Simulation summary

Task: estimate the HSE06+BSE result for wurtzite-derived Mg2PN3 (uniaxial [001] strain of +1%).
Answer: binding energy of the lowest direct exciton 0.562 eV and refractive index at 589 nm with excitons 2.093

Q: What does HSE06 give for RhCuAl2 (P4/mmm)?
A: The theoretical band gap is 0.00 eV.

Q: What does SCAN give for NbPtAl2 (P4/mmm)?
A: The density of states within about 0.2 eV of the Fermi level is 0.462 states/eV per atom and the mean Fermi velocity is 4.705 10⁵ m/s.

Q: What does HSE06 give for CdSnO3 (Cmcm)?
A: The theoretical band gap is 2.38 eV.
In the lab, CdSnO3 (perovskite) shows a band gap of 3.0 eV.

Q: What does PET-MAD-S 1.6 (machine-learned potential) give for LaNi2As2 (I4/mmm) (+1.5% biaxial strain in the (001) plane, other dimensions held)?
A: The lowest optical phonon at the zone centre (negative if imaginary) is -42.44 cm⁻¹.

Q: What does PBEsol give for NaLiCa2SbP (Pm) (remark: doubtful)?
A: The mean electronic relative permittivity is 6.758 and the long-wavelength refractive index (mean over directions) is 2.600.

Task: estimate the r2SCAN result for MgTe (R3m) ((0001) plane strained biaxially by -1%).
Answer: strain normal to the (0001) plane 0.805 %

Task: estimate the PBEsol result for Cu2InGaSe2S2 (Fmm2) (uniaxial [010] strain of -0.75%) (remark: without LO-TO splitting).
Answer: top optical phonon 325 cm⁻¹

Task: estimate the AFQMC result for BSiAsN4 (R3).
Answer: cohesive energy 5.244 eV/atom

Task: estimate the r2SCAN+SOC result for TiTaWAl (Pmmm).
Answer: energy of formation -0.14 eV per atom

Q: What does MS0 give for In3NAs2 (P3m1) (-1% biaxial strain in the (10-10) plane)?
A: The volume is 23.7 Å³ per atom.

Q: What does r2SCAN give for ordered Cd0.375Zn0.625S (P3m1)?
A: The lowest optical phonon at the zone centre (negative if imaginary) is 23.77 cm⁻¹, the lattice thermal conductivity across the c axis at 300 K is 7.950 W/(m K) and the mean lattice thermal conductivity at 300 K with a single isotope of each element is 7.216 W/(m K).

Q: What does r2SCAN give for Au4Sn3 (I4/mmm)?
A: The density of states within about 0.2 eV of the Fermi level is 0.323 states/eV per atom.

Q: What does r2SCAN give for BaCuInSn (R3m)?
A: The volume is 28.9 Å³ per atom.

Task: estimate the r2SCAN+D3(BJ)-ATM result for Na2LiInBr2Cl4 (P1) (uniaxial [100] strain of +0.8%).
Answer: mean electronic relative permittivity 2.724 and long-wavelength refractive index (mean over directions) 1.650

Task: estimate the LDA result for IrPt4 (I4/m) (uniaxial [110] strain of +2%).
Answer: volume 14.7 Å³ per atom

Q: What does PBEsol+D3 give for NaHS (I4/m) ((001) plane strained biaxially by -1.2%)?
A: The theoretical smallest direct gap is 2.907 eV.

Task: estimate the r2SCAN+D3(BJ) result for Hf3S5Se (Cm).
Answer: density 6.243 g/cm³, mean distance to the nearest neighbour 2.545 Å, lattice constant a 13.48 Å, lattice constant b 3.651 Å, lattice constant c 8.689 Å and β of the conventional cell 105.4 °

Q: What does PBEsol give for Cr3N (P6322) ((0001) plane strained biaxially by -4.5%)?
A: The lowest optical phonon at the zone centre (negative if imaginary) is 148.2 cm⁻¹.

Task: estimate the PBEsol result for Zn5Se2S2Te (Imm2) (remark: doubtful).
Answer: mean electronic relative permittivity 7.300 and long-wavelength refractive index (mean over directions) 2.702

Task: estimate the r2SCAN-L result for ScIrCo4 (F-43m) (remark: doubtful: it includes the strain energy of another functional's geometry).
Answer: energy of formation -0.25 eV per atom

Q: What does r2SCAN+D3(BJ)-ATM give for SrLaAgSSe2 (Cmcm)?
A: The volume is 26.1 Å³ per atom.

Q: What does HSE06 give for TlMgBiBr6 (P312) (remark: without LO-TO splitting)?
A: The top optical phonon is 225 cm⁻¹.

Q: What does OFR2 give for AgCu4Al3 (P3m1)?
A: The density of states within about 0.2 eV of the Fermi level is 0.303 states/eV per atom.

Task: estimate the PBEsol result for Ba4SbICl4 (Cm) (uniaxial [010] strain of +1.5%).
Answer: volume 37.3 Å³ per atom

Q: What does SCAN+rVV10 give for KInO2 (R-3m) (at the lattice parameters of KLuO2)?
A: The theoretical smallest direct gap is 2.675 eV.

Task: estimate the MS-PBEl result for BeHg2ZnS4 (P3m1).
Answer: hole mass (harmonic mean over directions) 0.345 m_e

Q: What does BLYP give for hexagonal Fe3Sn (uniaxial [1-100] strain of -0.5%)?
A: The net moment is 1.77 μB per atom.
In the lab, Fe3Sn (P63/mmc) shows a net moment of 1.7 μB/atom (at 2 K, by SQUID magnetometry, on a single crystal).

Q: What does PBEsol give for Ga2AlSb3 (P31m)?
A: The lowest optical phonon at the zone centre (negative if imaginary) is 38.26 cm⁻¹, the mean lattice thermal conductivity at 300 K is 25.69 W/(m K) and the lattice thermal conductivity across the c axis at 300 K is 25.38 W/(m K).

Task: estimate the BLYP result for Y6Pd2LiZn3 (I4mm) (remark: doubtful: it includes the strain energy of another functional's geometry).
Answer: energy of formation -0.53 eV per atom

Q: What does r2SCAN give for NaBrF2 (P63/mmc) (at 8 GPa)?
A: The lowest optical phonon at the zone centre (negative if imaginary) is -79.60 cm⁻¹, the mean electronic relative permittivity is 2.571 and the long-wavelength refractive index (mean over directions) is 1.603.

Task: estimate the SG4 result for Ba2AlAu (P3m1) (remark: doubtful: it includes the strain energy of another functional's geometry).
Answer: energy of formation -0.27 eV per atom